When rhombohedral SnMgNa2Br6 (R3, #146) is calculated with GGA-PBEsol (remark: without LO-TO splitting), the highest zone-center phonon is 212 cm-1.
We ran LDA on tetragonal GaAg2BS4 (I-4, #82) (remark: without LO-TO splitting) and found that its highest zone-center phonon is 625 cm-1.
When triclinic GaAlZn2Ag2Te6 (P1, #1) (under 6 GPa) is calculated with r²SCAN (remark: without LO-TO splitting), the highest zone-center phonon is 364 cm-1.
We ran MACE-MPA-0 (machine-learned potential) on tetragonal InCd2KSe4 (I-42m, #121) (+2% (001) biaxial strain) (remark: doubtful: it relaxed to a cell whose proportions differ from the given one's by over 8%; without LO-TO splitting) and found that its highest zone-center phonon is 198 cm-1.
When TaNb2Sb3 (Imm2) (at 3 GPa) is calculated with MACE-MPA-0 (machine-learned potential) (remark: without LO-TO splitting), the highest zone-center phonon is 225 cm-1.
We ran PET-MAD-S 1.6 (machine-learned potential) on tetragonal BaSiN2 (I-42d, #122) (remark: without LO-TO splitting) and found that its highest zone-center phonon is 996 cm-1.
We ran HISS on rhombohedral Ti2Se3 (R-3c, #167) (remark: without LO-TO splitting) and found that its highest zone-center phonon is 390 cm-1.
We ran HSE on LaAu4Pd (F-43m) (remark: without LO-TO splitting) and found that its highest zone-center phonon is 213 cm-1.
We ran GGA-PBEsol on rhombohedral Cu4CaP2 (R-3m, #166) (-0.5% (0001) biaxial strain) (remark: without LO-TO splitting) and found that its highest zone-center phonon is 300 cm-1.
We ran PET-OMAD-S (machine-learned potential) on tetragonal Pt4Zr3P4 (I-42m, #121) (remark: without LO-TO splitting) and found that its highest zone-center phonon is 400 cm-1.
As measured, unstrained BiNbO4 (Pnna) has a highest zone-centre phonon of 894 cm⁻¹ (powder, Raman scattering at room temperature). We ran GGA-PBEsol on monoclinic bismuth niobate (BiNbO4) (C2/c, #15) (+2% equibiaxial strain in (001), other strain components zero) (remark: without LO-TO splitting) and found that its highest zone-center phonon is 732 cm-1.
We ran MACE-MPA-0 (machine-learned potential) on Cd3SnSe2Te2 (Fmm2) (remark: without LO-TO splitting) and found that its highest zone-center phonon is 122 cm-1.
When orthorhombic SnBa3S4 (Pmm2, #25) (under 8 GPa) is calculated with GGA-PBEsol (remark: without LO-TO splitting), the highest zone-center phonon is 290 cm-1.
When orthorhombic AgLiLa4Mg6 (Fmm2, #42) is calculated with r²SCAN (remark: without LO-TO splitting), the highest zone-center phonon is 306 cm-1.
In experiments on BaZrO3 (Pm-3m), the highest zone-centre phonon is 520 cm⁻¹ (cubic perovskite, ceramic, IR spectroscopy). When cubic barium zirconate (Pm-3m, #221) is calculated with SG4 (remark: without LO-TO splitting), the highest zone-center phonon is 505 cm-1.
We ran MACE-MPA-0 (machine-learned potential) on hexagonal VNb4C2N3 (P-6m2, #187) (remark: without LO-TO splitting) and found that its highest zone-center phonon is 598 cm-1.
We ran r²SCAN on hexagonal PbSn2Si (P-6m2, #187) (remark: without LO-TO splitting) and found that its highest zone-center phonon is 407 cm-1.
We ran GGA-PBEsol on Ca2AlAsO6 (Fm-3m) (remark: without LO-TO splitting) and found that its highest zone-center phonon is 866 cm-1.
We ran vdW-DF2 on cubic Fr4ClBr3 (Pm-3m, #221) (remark: without LO-TO splitting) and found that its highest zone-center phonon is 81 cm-1.
We ran GGA-PBEsol on trigonal RhCdTlCl6 (P312, #149) (+0.5% (10-10) biaxial strain) (remark: without LO-TO splitting) and found that its highest zone-center phonon is 321 cm-1.
When tetragonal AlNiRuNb (I-4m2, #119) is calculated with PET-OMat-S (machine-learned potential) (remark: without LO-TO splitting), the highest zone-center phonon is 321 cm-1.
When tetragonal CaCsP (P4/nmm, #129) (+1% (001) biaxial strain) is calculated with r²SCAN (remark: without LO-TO splitting), the highest zone-center phonon is 239 cm-1.
When rhombohedral CuAuBr6 (R-3, #148) is calculated with GGA-PBEsol (remark: without LO-TO splitting), the highest zone-center phonon is 200 cm-1.
When MnFe2Ni3 (P4/mmm) is calculated with HSE (remark: doubtful: the result may have an error that comes from the set-up or the analysis; without LO-TO splitting), the highest zone-center phonon is 282 cm-1.